DFT results

According to DFT-r2SCAN, Al2 Ca3 Hf2 O12 Si1 (space group I-42d) has a cell volume per atom of 12 Å³ per atom.
At the r2SCAN+rVV10 level, Cu$_3$P (copper(I) phosphide) (space group P6$_3$/mmc) shows a cell volume per atom of 12 Å³ per atom. Measurements on Cu3P (P63cm) find a volume of 12.48 Å³/atom (diffraction).
At the DFT-HSE06 level, Zn3Al4O9 (space group C2/c) shows a cell volume per atom of 9 Å³ per atom.
At the HSEsol level, Mg3 Mo2 O9 (space group Pnma) shows a cell volume per atom of 14 Å³ per atom.
According to DFT-r2SCAN, Al1 Ca5 Sb1 Si1 (space group Ima2) has a cell volume per atom of 29 Å³ per atom.
According to DFT-r2SCAN, In1 N1 Nb2 (space group P6$_3$/mmc) has a cell volume per atom of 16 Å³ per atom.
At the DFT-r2SCAN level, Al2 Ca1 O6 Si1 (space group P-1) shows a cell volume per atom of 11 Å³ per atom.
At the DFT-r2SCAN level, Bi1 Rh3 Sn2 (space group P6/mmm) shows a cell volume per atom of 20 Å³ per atom.
At the DFT-r2SCAN level, B2 O11 Sn4 (space group P2) shows a cell volume per atom of 11 Å³ per atom.
According to DFT-r2SCAN, Sr3HgSnS4F4 (space group C2221) has a cell volume per atom of 22 Å³ per atom.
At the r2SCAN+rVV10 level, Ag1 Ba1 F1 Po1 (space group P4/nmm) shows a cell volume per atom of 26 Å³ per atom.
According to DFT-PBEsol, Ti16Ge5N12 (space group P-6m2) has a cell volume per atom of 11 Å³ per atom.
According to r2SCAN+rVV10, Cs1 In7 Sc6 Te14 (space group R-3) has a cell volume per atom of 31 Å³ per atom.
At the DFT-r2SCAN level, As1 B6 N4 (space group P3) shows a cell volume per atom of 11 Å³ per atom.
According to DFT-r2SCAN, CuGe2 (space group Fm-3m) has a cell volume per atom of 17 Å³ per atom.
At the DFT-r2SCAN level, Ru1 S1 Se1 (space group P2$_1$3) shows a cell volume per atom of 16 Å³ per atom.